{"formula": "AuFeO2", "sg": "P4_2/mcm", "xc": "r2SCAN+U", "bulk modulus [GPa]": 129}
{"formula": "Cu9Ge4Li15O36Ti8", "sg": "P-1", "xc": "r2SCAN+U", "volume [Å³ per atom]": 9.8}
{"formula": "CoHoSn (101) surface", "sg": "Pnma", "xc": "r2SCAN", "work function [eV]": 3.44}
{"formula": "NiPtS2Br2", "sg": "R-3m", "xc": "r2SCAN+rVV10", "volume [Å³ per atom]": 21.2}
{"formula": "Na4Li7MgSn4", "sg": "P-43m", "xc": "r2SCAN", "net magnetic moment [μB per atom]": 0.00}
{"formula": "CaP", "sg": "P-62m", "xc": "r2SCAN", "volume [Å³ per atom]": 24.1}
{"formula": "N2ScZr", "sg": "R-3m", "xc": "r2SCAN+rVV10", "bulk modulus [GPa]": 241}
{"formula": "KNiO2", "sg": "P-1", "case": "temperature: 300", "xc": "r2SCAN+U", "remark": "without scattering by spins", "lattice thermal conductivity in its best direction at 300 K by the Boltzmann equation in r2SCAN+U [W/(m K)]": 9.65, "mean lattice thermal conductivity with one isotope of each element at 300 K by the Boltzmann equation in r2SCAN+U [W/(m K)]": 4.81, "lattice thermal conductivity along a at 300 K by the Boltzmann equation in r2SCAN+U [W/(m K)]": 2.78, "lattice thermal conductivity along b at 300 K by the Boltzmann equation in r2SCAN+U [W/(m K)]": 1.98, "lattice thermal conductivity along c at 300 K by the Boltzmann equation in r2SCAN+U [W/(m K)]": 9.65}
{"formula": "Nd14Cu2P6S7", "sg": "P63/mmc", "xc": "r2SCAN", "least plasma energy over polarisations [eV]": 2.30, "ratio of the second-greatest to the greatest of the three principal plasma energies": 1, "share of sunlight that a flat surface absorbs [%]": 51, "transmittance of daylight through a film 10 nm thick [%]": 76, "plasmonic quality −ε1/ε2 at 633 nm": 0.00, "reflectance at 633 nm [%]": 7}
{"formula": "trigonal BaSi2", "sg": "P-3m1", "experimental value": "volume 25.20 Å³/atom (diffraction)", "xc": "r2SCAN+rVV10", "volume [Å³ per atom]": 25.2}
{"formula": "B2CLaPd2", "sg": "I4/mmm", "xc": "r2SCAN", "density [g/cm³]": 7.93, "cohesive energy [eV/atom]": 5.93, "states at Fermi level [per eV per atom]": 0.321}
{"formula": "Ga2MgTe4", "sg": "Pc", "xc": "r2SCAN+rVV10", "shear modulus [GPa]": 17, "Young's modulus [GPa]": 43}